Calculated properties

crystal, space group, case, method, remark, result, measured
ordered AlP₀.₈As₀.₂, "Imm2, orthorhombic", under uniaxial strain of -3% in the [100] direction, PET-MAD-S 1.6 (machine-learned potential), -, volume per atom 21 Å³ per atom, -
MnPd2, Pnma, +1% uniaxial strain along [001], PBEsol, -, calculated E_g 0.0 eV, -
Ca₃NiReSe₇, "I4mm, tetragonal", at p = 1.5 GPa, PBEsol, -, volume per atom 22 Å³ per atom, -
hexagonal Gd2O3, P-3m1, -3% uniaxial strain along [1-100], HSE06+D3(BJ), -, maximum atom-resolved spin moment 6.839 Bohr magnetons, -
NbMoSe₄, "P6̄m2, hexagonal", at p = 6 GPa, rev-vdW-DF2, -, lattice parameter along the a axis 3.308 Å; lattice parameter c 12.19 Å; ρ_calc 7.257 g cm⁻³; avg. NN distance r_NN 2.547 Å; Nb-site bond length averaged over the 6 nearest neighbours 2.566 Å, -
KNaSbNbO6, F-43m, +1.5% biaxial strain in the (110) plane, PBE, doubtful, harmonic mean of the directional hole effective masses 1.481 m0, -
V₁₃Fe₈Al₉, "R3m, rhombohedral", -, PBE, -, maximum atom-resolved spin moment 0.480 Bohr magnetons, -
GaAlAsBi, "Pmm2, orthorhombic", under uniaxial strain of -1% in the [001] direction, PBE, -, elastic strain energy 0.503 meV atom⁻¹; tension-positive uniaxial stress -0.538 GPa, -
KCuO, I4/mmm, -, PBEsol, -, formation energy -1.0 eV per atom, -
Sn₃Ge₂Si, "P3m1, trigonal", -, MS2, -, calculated E_g 0.0 eV, -
gamma-silicon nitride, "Fd3̄m, cubic", -, PBEsol+D3(BJ), -, mean electronic dielectric constant ε_∞ 5.353, Si3N4 (P63/m): electronic permittivity 4
mixed-valence perovskite CsAuI₃, -, -1.2% isotropic strain within the (100) plane, HSE06@PBE, -, calculated E_g^dir 1.162 eV, unstrained CsAuI3 (I4/mmm): band gap 1.31 eV
CsVF₄, "Pmmn, orthorhombic", -, PBE+U, -, net magnetic moment μ 0.0 μB per atom, -
Zr₃NbN₄, "I4/mmm, tetragonal", -, MACE-MPA-0 (machine-learned potential), -, formation energy -1.5 eV per atom, -
ordered In₀.₅Ga₀.₅Te, "R3m, rhombohedral", -, SevenNet-0+D3(BJ) (machine-learned potential), -, volume per atom 33 Å³ per atom, -
Co₆ZnGeC₂, "P4/mmm, tetragonal", -, revPBE, -, electronic DOS in a window of about ±0.2 eV centered on the Fermi energy 0.577 states/eV per atom, -